r²SCAN gives Sc3O4F (Cmcm) (remark: without LO-TO splitting) a highest optical phonon frequency at Γ of 738 cm⁻¹.
r²SCAN gives Fe$_2$VAl (Fm$\bar{3}$m) (remark: without LO-TO splitting) a highest optical phonon frequency at Γ of 394 cm⁻¹.
r²SCANh predicts that Bi$_8$Zr$_3$Ti$_5$O$_{28}$ (P1) (remark: without LO-TO splitting) has a highest optical phonon frequency at Γ of 791 cm⁻¹.
r²SCANh gives HgTi$_2$O$_5$ (P$\bar{1}$) (remark: without LO-TO splitting) a highest optical phonon frequency at Γ of 878 cm⁻¹.
Measurements on MgSiN2 (Pna21) find a highest zone-centre phonon of 1026 cm⁻¹ (wurtzite-derived orthorhombic, powder, Raman). r²SCAN predicts that β-NaFeO2-type MgSiN$_2$ (remark: without LO-TO splitting) has a highest optical phonon frequency at Γ of 969 cm⁻¹.
r²SCAN+rVV10 gives Pb7Sb2F20 (Imm2) (remark: without LO-TO splitting) a highest optical phonon frequency at Γ of 523 cm⁻¹.
r²SCANh gives TlScZr$_3$Ti$_4$O$_{16}$ (P1) (remark: without LO-TO splitting) a highest optical phonon frequency at Γ of 800 cm⁻¹.
HSE predicts that AgThNb2O3N3 (R3) (remark: without LO-TO splitting) has a highest optical phonon frequency at Γ of 948 cm⁻¹.
Measurements on Gd2O3 (Ia-3) find a highest zone-centre phonon of 569 cm⁻¹ (powder, Raman). r²SCAN predicts that Gd$_2$O$_3$ (C2/m) (remark: without LO-TO splitting) has a highest optical phonon frequency at Γ of 600 cm⁻¹.
r²SCAN predicts that SnBrF (P2$_1$2$_1$2$_1$) (remark: without LO-TO splitting) has a highest optical phonon frequency at Γ of 347 cm⁻¹.
r²SCANh predicts that Pb$_4$La$_4$Ti$_7$O$_{24}$ (P3) (remark: without LO-TO splitting) has a highest optical phonon frequency at Γ of 811 cm⁻¹.
r²SCANh predicts that Ca$_2$SnC$_6$O$_6$N$_6$ (R$\bar{3}$) (remark: without LO-TO splitting) has a highest optical phonon frequency at Γ of 1578 cm⁻¹.
Measurements on NiWO4 (monoclinic wolframite, P2/c) find a highest zone-centre phonon of 892 cm⁻¹ (single crystal, 300 K, polarized Raman scattering). r²SCAN+U gives NiWO$_4$ (P$\bar{1}$) (remark: without LO-TO splitting) a highest optical phonon frequency at Γ of 969 cm⁻¹.
r²SCAN0 gives Rb$_4$Re$_2$O$_9$ (P1) (remark: without LO-TO splitting) a highest optical phonon frequency at Γ of 978 cm⁻¹.
r²SCANh predicts that Sm$_4$Si$_2$O$_7$Se$_3$ (I4$_1$/amd) (remark: without LO-TO splitting) has a highest optical phonon frequency at Γ of 1027 cm⁻¹.
HSE predicts that ZrNbO$_3$N (P2$_1$/c) (remark: without LO-TO splitting) has a highest optical phonon frequency at Γ of 823 cm⁻¹.
r²SCAN+U predicts that perovskite CaMoO$_3$ (remark: without LO-TO splitting) has a highest optical phonon frequency at Γ of 782 cm⁻¹.
r²SCAN predicts that Ba$_3$Y$_2$O$_6$ (I4/mmm) (remark: without LO-TO splitting) has a highest optical phonon frequency at Γ of 572 cm⁻¹.
HSEsol gives ordered Cd$_{0.5}$Zn$_{0.5}$S$_2$ (P2$_1$/c) (remark: without LO-TO splitting) a highest optical phonon frequency at Γ of 528 cm⁻¹.
r²SCAN predicts that LaAl2N3 (Cmc21) (remark: without LO-TO splitting) has a highest optical phonon frequency at Γ of 761 cm⁻¹.
r²SCAN gives SrZn2O3 (Imm2) (remark: without LO-TO splitting) a highest optical phonon frequency at Γ of 636 cm⁻¹.
r²SCANh gives Li3Ta3OS2F12 (P4/n) (remark: without LO-TO splitting) a highest optical phonon frequency at Γ of 957 cm⁻¹.
r²SCAN+U predicts that AlVO$_4$ (C2/m) (remark: without LO-TO splitting) has a highest optical phonon frequency at Γ of 980 cm⁻¹.
r²SCAN predicts that Zn$_3$SiO$_5$ (P2$_1$) (remark: without LO-TO splitting) has a highest optical phonon frequency at Γ of 1015 cm⁻¹.
HSE gives SrZnTaN$_3$ (Cc) (remark: without LO-TO splitting) a highest optical phonon frequency at Γ of 894 cm⁻¹.
r²SCAN gives LiTiNbO$_5$ (Cmc2$_1$) (remark: without LO-TO splitting) a highest optical phonon frequency at Γ of 817 cm⁻¹.
HSEsol predicts that Mg3Te2Se (Cc) (remark: without LO-TO splitting) has a highest optical phonon frequency at Γ of 293 cm⁻¹.